Simulation summary

PBE+D3(BJ) predicts that In3GaTe2Se2 in P3m1 has a unit-cell edge length a of 4.123 Å and a c-axis lattice parameter of 17.02 Å. hybrid DFT (HSE06) gives CaMgSi in Pnma a calculated energy gap of 0.2 eV. Experimentally, it has a band gap of 0.26 eV (photoemission). PBE+D3(BJ) gives a two-dimensional crystal of HfSn2S6 in C2/m (2 ML) a cleaving energy of 0.3 J m⁻². DFT (PBEsol) predicts that FePtNi2 in Pmmm has a formation enthalpy of -0.1 eV per atom. PET-OMat-S (machine-learned potential) gives the (100) surface of MgCdZn3Se5 in Imm2 (8.2 Å film) a surface energy σ of 0.3 J m⁻². MACE-MPA-0 (machine-learned potential) predicts that the (110) surface of fluorite-type Al2Cu in Fm-3m (8.1 Å film) has a surface energy σ of 1.1 J m⁻². SevenNet-0+D3(BJ) (machine-learned potential) predicts that ZrSn3S8 in R-3m has a formation enthalpy of -0.8 eV per atom. DFT (PBEsol) gives the (11-20) surface of Al2AsSb in R3m (4.2 Å film) an ionization energy of 5.3 eV.